LDA run on InGa3AlN5 (Cm), neutral Al interstitial, 30-atom simulation cell finished: theoretical largest energy gap near the Fermi level = 0.842 eV, theoretical occupied-unoccupied gap = 0.000 eV
HSE06 run on LaYH6O6 (P-6) finished: theoretical largest energy gap near the Fermi level = 5.463 eV, theoretical occupied-unoccupied gap = 5.463 eV
r²SCAN+rVV10 run on PbCdI4 (P3m1), neutral Cd antisite on the Pb site, 24-atom simulation cell finished: theoretical largest energy gap near the Fermi level = 2.288 eV, theoretical occupied-unoccupied gap = 2.288 eV
HSE06@PBE run on GeSi5C6 (P3m1) finished: theoretical largest energy gap near the Fermi level = 2.665 eV, theoretical occupied-unoccupied gap = 2.665 eV
HSE06@PBE run on zeta-Nb2O5, N-for-O substitution (next to 3 Nb), sublattice concentration 1/20 (remark: doubtful) finished: theoretical largest energy gap near the Fermi level = 2.483 eV [lab value: undoped Nb2O5 (U3O8 type): band gap = 3.3 eV]
PBE run on In2Al3As5 (C2), Pb substituting for Al (site 1 of 2), 1 in 9 finished: theoretical largest energy gap near the Fermi level = 0.327 eV, theoretical occupied-unoccupied gap = 0.000 eV
HSE06 run on CsSi (I41/acd), K-for-Cs substitution (12-fold site), sublattice concentration 1/16 finished: theoretical largest energy gap near the Fermi level = 1.657 eV, theoretical occupied-unoccupied gap = 1.657 eV
HSE06 run on NiBr2, 2D slab finished: theoretical largest energy gap near the Fermi level = 3.388 eV, theoretical occupied-unoccupied gap = 3.388 eV, largest local spin magnetic moment μ_spin = 1.597 μB
PBEsol run on ordered Ge0.125Si0.875 (Amm2), As-for-Ge substitution, sublattice concentration 1/4 finished: theoretical largest energy gap near the Fermi level = 0.299 eV, theoretical occupied-unoccupied gap = 0.000 eV
HSE06@PBE run on ordered Cs0.5K0.5Br (R-3m) finished: theoretical largest energy gap near the Fermi level = 5.329 eV, theoretical occupied-unoccupied gap = 5.329 eV
PW91 run on Zn15PS14 (Cm) finished: theoretical largest energy gap near the Fermi level = 1.723 eV, theoretical occupied-unoccupied gap = 0.000 eV
HSE06@PBE run on Y2TaNbO8 (C2), Br-for-O substitution (site 1 of 4), sublattice concentration 1/16 finished: theoretical largest energy gap near the Fermi level = 3.457 eV, theoretical occupied-unoccupied gap = 1.907 eV, total spin magnetic moment of the cell = 1 μB, largest local spin magnetic moment μ_spin = 0.640 μB
PBE run on LuSc2F9 (Cmmm), neutral vacancy on the F sublattice (site 3 of 4), 24-atom simulation cell finished: theoretical largest energy gap near the Fermi level = 4.620 eV, theoretical occupied-unoccupied gap = 0.436 eV
HSE06@PBE run on ordered Mg0.5Zn0.5O (P3m1), neutral vacancy on the O sublattice (site 6 of 6), 36-atom simulation cell finished: theoretical largest energy gap near the Fermi level = 2.229 eV, theoretical occupied-unoccupied gap = 2.229 eV [lab value: Mg0.5Zn0.5O (alloy): band gap = 4.5 eV (film)]
PBE+D3 run on SnSSe (P3m1), neutral vacancy on the S sublattice (site 2 of 2), 24-atom simulation cell finished: theoretical largest energy gap near the Fermi level = 0.474 eV, theoretical occupied-unoccupied gap = 0.474 eV [lab value: SnSSe (alloy, P-3m1): band gap = 1.59 eV (nanostructure, diffuse reflectance)]
vdW-DF-cx run on InAlGa2O6 (R3), Cd-for-In substitution, sublattice concentration 1/4 finished: theoretical largest energy gap near the Fermi level = 2.216 eV, theoretical occupied-unoccupied gap = 0.000 eV
PBEsol run on ordered Sc0.5In0.5N (R-3m), neutral vacancy on the N sublattice, 28-atom simulation cell finished: theoretical largest energy gap near the Fermi level = 1.476 eV, theoretical occupied-unoccupied gap = 0.000 eV
PBE run on AgCl (R-3m), S substituting for Cl, under +2.4% of biaxial strain in the (111) plane, 1 in 16 finished: theoretical largest energy gap near the Fermi level = 0.774 eV, theoretical occupied-unoccupied gap = 0.000 eV [lab value: undoped AgCl (phase not stated): band gap = 3.2 eV (50 K)]
HSE06 run on ordered Ge0.25Si0.75 (R3) finished: theoretical largest energy gap near the Fermi level = 0.992 eV, theoretical occupied-unoccupied gap = 0.992 eV
GFN1-xTB (tight binding) run on hexagonal diamond Si (P63/mmc) finished: theoretical largest energy gap near the Fermi level = 0.467 eV, theoretical occupied-unoccupied gap = 0.467 eV [lab value: band gap = 1.2 eV (4-layer polytype, optical transmission)]
PBE run on Ga2AlN3 (I-4m2), neutral N vacancy (next to 2 Al and 2 Ga), 30-atom cell finished: theoretical largest energy gap near the Fermi level = 2.185 eV, theoretical occupied-unoccupied gap = 0.000 eV [lab value: Ga2AlN3 (alloy, P63mc): band gap = 4.09 eV (film, photoluminescence peak)]
PBE+D3(BJ) run on 4H-SiC, neutral C antisite on the Si site (site 1 of 2), 32-atom simulation cell finished: theoretical largest energy gap near the Fermi level = 2.039 eV, theoretical occupied-unoccupied gap = 2.039 eV [lab value: undoped SiC (4H, P63mc): band gap = 3.26 eV (below 5 K)]
HSE06@PBE run on ordered W0.5Mo0.5S2 (R3m) finished: theoretical largest energy gap near the Fermi level = 1.329 eV, theoretical occupied-unoccupied gap = 1.329 eV [lab value: W0.5Mo0.5S2 (R3m): band gap = 2.2 eV (nanostructure, 1 layer, 295 K, scanning tunnelling spectroscopy)]
LDA run on ordered MoS0.75Se1.25 (P3m1) finished: theoretical largest energy gap near the Fermi level = 0.214 eV, theoretical occupied-unoccupied gap = 0.214 eV
HSE06 run on Mg3NiF8 (P2/m), O substituting for F (site 2 of 4), 6.25% O (remark: doubtful) finished: theoretical largest energy gap near the Fermi level = 3.344 eV
LDA run on ordered MoS0.5Se1.5 (P3m1) finished: theoretical largest energy gap near the Fermi level = 0.608 eV, theoretical occupied-unoccupied gap = 0.608 eV
PBE0 run on Sr2ZrTiO6 (I4/m) finished: theoretical largest energy gap near the Fermi level = 4.960 eV, theoretical occupied-unoccupied gap = 4.960 eV
PBE run on BaGaBO3H2 (P63/m) finished: theoretical largest energy gap near the Fermi level = 3.566 eV, theoretical occupied-unoccupied gap = 3.566 eV
HSE06 run on Mg2Zn3O5 (R3m) finished: theoretical largest energy gap near the Fermi level = 2.869 eV, theoretical occupied-unoccupied gap = 2.869 eV [lab value: Zn0.6Mg0.4O (alloy, wurtzite, P63mc): optical gap = 4.35 eV (film, 298 K, approximate, excitonic absorption edge, barrier layers, optical transmittance)]
PBEsol run on K2GeF6 (P-3), neutral F vacancy, 27-atom cell finished: theoretical largest energy gap near the Fermi level = 3.387 eV, theoretical occupied-unoccupied gap = 0.781 eV
HSE03 run on Mg2Cd2ZnTe5 (Cm) finished: theoretical largest energy gap near the Fermi level = 1.998 eV, theoretical occupied-unoccupied gap = 1.998 eV
PBEsol run on InAl2N3 (P3m1), neutral O at an interstitial site, 36-atom simulation cell finished: theoretical largest energy gap near the Fermi level = 0.707 eV, theoretical occupied-unoccupied gap = 0.707 eV